[PBE] TlLuO2 (No. 166): V/N = 16.7 Å3/atom
[WC] Ti4Ga3Al (Pmmm): average DOS within approximately ±0.2 eV of the Fermi level = 0.762 states/eV per atom
[PBEsol] trigonal Te: V/N = 32.0 Å3/atom [experimental value: volume 33.77 Å³/atom (diffraction)]
[LDA] W (Im-3m): average DOS within approximately ±0.2 eV of the Fermi level = 0.475 states/eV per atom, mean Fermi speed = 8.299 10⁵ m/s
[PET-OMat-S (machine-learned potential)] Sc3AlN4 (No. 12), -1.6% isotropic strain within the (001) plane: V/N = 10.6 Å3/atom
[PET-OMAD-S (machine-learned potential)] AsGa2AlSb4 (P-4m2): frequency of the lowest Γ-point optical mode (negative values denote imaginary frequencies) = 20.53 cm⁻¹
[GFN1-xTB (tight binding)] W2Mo2S7Se (No. 6): incompressibility = 56 GPa
[PET-OMAD-S (machine-learned potential)] TaNb2CN2 (Immm), +1.5% uniaxial strain along [010]: V/N = 10.8 Å3/atom
[MACE-MPA-0 (machine-learned potential)] Cs2ScTlCl6 (No. 225), +0.8% isotropic strain within the (001) plane: V/N = 35.9 Å3/atom
[r2SCAN] YLuAl2O6 (No. 121): average electron effective mass = 0.66 m0
[HSE06] SnTiSSe3, 2D sheet: theoretical band gap = 0.00 eV
[r2SCAN] In2GaAl2P5 (No. 160), +3.6% uniaxial deformation along [1-100]: cell parameter a = 4.086 Å, length of lattice vector c = 48.64 Å, theoretical density = 3.686 g/cm3, nearest-neighbor distance averaged over all atoms = 2.403 Å, minimum first-shell coordination distance d_min of Al = 2.357 Å, maximum distance from Al to its first-shell neighbors = 2.463 Å